Computed values

When Li2NbSe2 [P-4m2] (ordered, space group P-4m2, 67% unlike pairs) is calculated with rev-vdW-DF2, the calculated electronic band gap is 0.0 eV. When Mg2CrMoO8 [Amm2] (-2.25% uniaxial strain along [100]) is calculated with PET-OMat-S (machine-learned potential), the strain energy Es is 1.616 meV per atom and the uniaxial stress (tension positive) is -1.711 GPa. When Sb2Ga2PAs3 [R3m] is calculated with MACE-MPA-0 (machine-learned potential), the formation enthalpy is -0.1 eV atom⁻¹. We ran revPBE on hafnia (HfO2) [P4_2/nmc] (+3% (110) biaxial strain) and found that its strain energy Es is 20.68 meV per atom and its mean in-plane stress σ∥ (positive = tensile) is 9.086 GPa. We ran PET-OMAD-S (machine-learned potential) on Nb2Ge3C5 [R3m] and found that its bulk modulus B0 is 177 GPa. We ran PBEsol on L21 Cu2NiSn and found that its formation enthalpy is 0.0 eV atom⁻¹. When Cu2NiSn (alloy, Fm-3m) is measured, the formation enthalpy is -56.39 kJ/mol (298 K, tin solution drop calorimetry). We ran r²SCAN on delta-niobium mononitride (remark: without LO-TO splitting) and found that its highest-frequency Γ mode without LO–TO splitting is 354 cm-1. We ran PBE+D3(BJ) on WMoS2Se2 [P-6m2] (+3% (0001) biaxial strain) and found that its lattice parameter a is 3.311 angstrom, its lattice parameter c is 12.29 angstrom, its mass density is 7.146 g/cc, its mean distance to the closest neighbouring atom is 2.490 angstrom, its smallest first-neighbour distance of molybdenum is 2.439 angstrom and its distance from molybdenum to the furthest atom in its first coordination sphere is 2.439 angstrom. When CuTe [Fm-3m] is calculated with PBEsol, the atomic volume is 20 Å3/atom. In experiments on CuTe (Pmmn), the volume is 22.45 Å³/atom (diffraction). We ran r²SCAN on Ge5C7 [Cm] (-1.5% (010) biaxial strain) and found that its atomic volume is 12 Å3/atom. We ran LDA on MoSiC2 [P-4m2] (+3% (001) biaxial strain) and found that its atomic volume is 12 Å3/atom. When ordered Sn0.5Si0.5C [P6_3mc] is calculated with PBE, the atomic volume is 13 Å3/atom. We ran PET-OMAD-S (machine-learned potential) on chalcopyrite copper gallium telluride (+1.6% (001) biaxial strain, out-of-plane dimension fixed) and found that its lowest optical phonon frequency at Γ (imaginary shown as negative) is 52.97 cm-1. We ran LAK on IrAg2CuAl2 [P-4m2] (at a pressure of 8 GPa) and found that its calculated electronic band gap is 0.0 eV. We ran HSEsol on BaSc2SnO6 [R32] and found that its calculated electronic band gap is 2.4 eV. We ran PBE on ordered TlCl0.8I0.2 [P4/mmm] (remark: without LO-TO splitting) and found that its highest-frequency Γ mode without LO–TO splitting is 160 cm-1. When Lu2In3Zn3 [Pmm2] is calculated with PET-OMAD-S (machine-learned potential), the formation enthalpy is -0.3 eV atom⁻¹. When BaSe3 [P-421m] (+2.25% biaxial strain in the (001) plane) is calculated with PET-OMAD-S (machine-learned potential), the strain energy Es is 6.065 meV per atom and the mean in-plane stress σ∥ (positive = tensile) is 1.547 GPa. We ran PBE on CrRe7Ge14 [Cm] and found that its formation enthalpy is 0.0 eV atom⁻¹. We ran revPBE on fcc tantalum metal (remark: doubtful: the cell is unstable against strain in DFT) and found that its c11 is 113.7 GPa, its c12 is 220.7 GPa and its c44 is 63.30 GPa. We ran PBE on MnCoPt6 [R-3m] and found that its magnetization M is 0.8 Bohr magnetons per atom. When LiTi2Fe6O13 [P1] is calculated with PBE+U, the atomic volume is 12 Å3/atom. When Mg3FeSi2O8 [Pmc2_1] is calculated with SCAN, the magnetization M is 0.3 Bohr magnetons per atom. We ran LDA on In4GaAlAs6 [P3m1] (remark: doubtful) and found that its G_Hill is 26.29 GPa, its E_Hill is 69.34 GPa, its c11 is 99.41 GPa, its c12 is 54.17 GPa, its c13 is 36.14 GPa and its c33 is 121.6 GPa.